First-principles data

compound; space group; case; functional; remark; result; observed
body-centered cubic vanadium; -; -0.75% [111] uniaxial strain; TASK; -; "mean Fermi velocity 4.343 10⁵ m/s; Drude plasma energy (mean over directions) 8.381 eV; Drude plasma energy (in the basal plane) 8.384 eV; Drude plasma energy (along c) 8.377 eV; resistivity times mean free path, ρλ (mean over directions) 3.545 10⁻¹⁶ Ω m²; resistivity times mean free path, ρλ (in the basal plane) 3.537 10⁻¹⁶ Ω m²"; unstrained V (Im-3m): plasma energy = 5.2 eV, plasma energy = 5.16 eV (Drude fit by eye to infrared optical constants)
BaSi (barium monosilicide); Cmcm, No. 63; -; HISS; doubtful; mean Fermi velocity 3.459 10⁵ m/s; -
Au3Ru; Pm-3m, No. 221; -; DFT-PBEsol; -; "mean Fermi velocity 2.380 10⁵ m/s; Drude plasma energy (mean over directions) 4.115 eV; resistivity times mean free path, ρλ (mean over directions) 9.386 10⁻¹⁶ Ω m²"; -
PdSr; R-3m, No. 166; -; DFT-PBEsol; doubtful; mean Fermi velocity 2.545 10⁵ m/s; -
LiAuPtTi; I-4m2, No. 119; in the unit cell of TiPtAuCu; DFT-PBEsol; -; "mean Fermi velocity 2.189 10⁵ m/s; Drude plasma energy (mean over directions) 2.006 eV; Drude plasma energy (in the basal plane) 2.255 eV; Drude plasma energy (along c) 1.379 eV; resistivity times mean free path, ρλ (mean over directions) 48.23 10⁻¹⁶ Ω m²; resistivity times mean free path, ρλ (in the basal plane) 40.54 10⁻¹⁶ Ω m²"; -
Y2RuZn; P4/mmm; -; DFT-r2SCAN; doubtful; mean Fermi velocity 4.851 10⁵ m/s; -
SnCd; Pm-3m, No. 221; -; vdW-DF3-opt2; doubtful; mean Fermi velocity 12.17 10⁵ m/s; -
InAuNiPd; Pmmm, No. 47; -; WC; doubtful; mean Fermi velocity 3.934 10⁵ m/s; -
Ni2RuW; I4/mmm, No. 139; -; LAK; doubtful; mean Fermi velocity 2.334 10⁵ m/s; -
Cu3Ir; Pmm2, No. 25; -; AM05; doubtful; mean Fermi velocity 3.666 10⁵ m/s; -
HfTiMoAu; P4mm; -; DFT (LDA); -; mean Fermi velocity 3.889 10⁵ m/s; -
MgScGe2; P4/mmm; -; DFT (LDA); doubtful; mean Fermi velocity 6.594 10⁵ m/s; -
CuPdBa2; R3m, No. 160; -; DFT-r2SCAN; doubtful; mean Fermi velocity 3.568 10⁵ m/s; -
CoRuZrSc; F-43m, No. 216; in the unit cell of ScZrRuIr; DFT-PBEsol; doubtful; mean Fermi velocity 3.454 10⁵ m/s; -
MgSc2Ir; P4/mmm; -; DFT-PBEsol; doubtful; mean Fermi velocity 3.735 10⁵ m/s; -
NiAs-type scandium monotelluride; -; +3% axial strain along [11-20] at fixed cross-section; optB86b-vdW; doubtful; mean Fermi velocity 2.633 10⁵ m/s; -
GaPtBa2; R3m, No. 160; -; DFT-r2SCAN; doubtful; mean Fermi velocity 2.366 10⁵ m/s; -
α-tantalum hemicarbide; P-3m1, No. 164; [11-20]–[1-100] shear strain: +1.2%; DFT-PBEsol; doubtful; mean Fermi velocity 4.043 10⁵ m/s; -
CuAgLaY; F-43m, No. 216; -; DFT-PBEsol; doubtful; mean Fermi velocity 3.350 10⁵ m/s; -
Ag3Pt; Pm-3m, No. 221; -; r2SCAN+SOC; -; mean Fermi velocity 8.572 10⁵ m/s; -
ZnAg2Mg; P4/mmm, No. 123; -; r2SCAN+SOC; doubtful; mean Fermi velocity 13.35 10⁵ m/s; -
AgSbSn; I4mm, No. 107; -; DFT-PBEsol; doubtful; mean Fermi velocity 8.793 10⁵ m/s; -
InAlSn2; P4/mmm; -; DFT-PBEsol; doubtful; mean Fermi velocity 10.69 10⁵ m/s; -
Nb3Zn; Pm-3m; -; WC; doubtful; mean Fermi velocity 3.541 10⁵ m/s; -